DFT results

Mg2GeO4 in Imma
functional: DFT-r2SCAN
remark: without LO-TO splitting
highest-frequency Γ mode without LO–TO splitting: 716 cm^-1
experiment: Mg2GeO4 (Fd-3m): highest zone-centre phonon 777 cm⁻¹ (powder, Raman)

TiSnS2Se2 in #156
functional: rVV10
remark: without LO-TO splitting
highest-frequency Γ mode without LO–TO splitting: 323 cm^-1

AlZn3Ca in #107, lattice fixed to that of SrZn3Al
functional: DFT-r2SCAN
N(E) within ~0.2 eV of E_F: 0.410 states/eV per atom
direction-averaged Drude plasma frequency: 6.459 eV
basal-plane Drude plasma energy ħω_p: 6.274 eV
ħω_p,c: 6.816 eV
direction-averaged ρλ: 10.93 10⁻¹⁶ Ω m²
basal-plane resistivity scaling figure of merit (ρ_0λ): 10.92 10⁻¹⁶ Ω m²

ZrPd2 in I4/mmm, on the lattice of TiPd2
functional: N12
remark: without LO-TO splitting
highest-frequency Γ mode without LO–TO splitting: 206 cm^-1

RhRbSe2 in #166
functional: rev-vdW-DF2
formation enthalpy: -0.71 eV per atom

V2ZrScP2 in #107
functional: HSE12s
N(E) within ~0.2 eV of E_F: 0.312 states/eV per atom

ordered LaTe0.5S0.5 in #166
functional: DFT-PBEsol
volume: 28.3 Å³ per atom

Al3GaN2As2 in #156
functional: PET-OMat-S (machine-learned potential)
lowest optical phonon frequency at Γ (imaginary shown as negative): 60.17 cm^-1

BiLuO3 in #148, at p = 2 GPa
functional: DFT-HSE06
computed energy gap: 3.64 eV

NiPtRu2 in #25
functional: DFT (LDA)
remark: doubtful: it includes the strain energy of another functional's geometry
formation enthalpy: 0.03 eV per atom

WTa2N3 in #190, lattice fixed to that of Ta2NbN3
functional: DFT-PBEsol
computed energy gap: 0.00 eV

BaSnHgO2Cl2 in Cm, on the lattice of SnPbHgO2Cl2
functional: DFT-HSE06
computed energy gap: 3.27 eV

MnPtBr6 in R-3
functional: r2SCAN+rVV10
electron effective mass m*: 1.40 m_e

AlY2InN4 in #82
functional: DFT-HSE06
formation enthalpy: -1.04 eV per atom

ZnCuMo in #99
functional: DFT-r2SCAN
(ρλ)_c: 14.97 10⁻¹⁶ Ω m²

Au4In2Sn3BiSb2 in I-42m
functional: DFT-PBEsol
N(E) within ~0.4 eV of E_F: 0.430 states/eV per atom
G_VRH: 9.64 GPa
aggregate Young's modulus Y (VRH): 27.75 GPa
max. Γ phonon freq. (computed cell): 140.6 cm^-1
ΔE_mix vs. P-4m2 Au2InSn2Sb and P-4m2 Au2InBi2Sb: -1.483 meV atom⁻¹
ν (Hill average): 0.440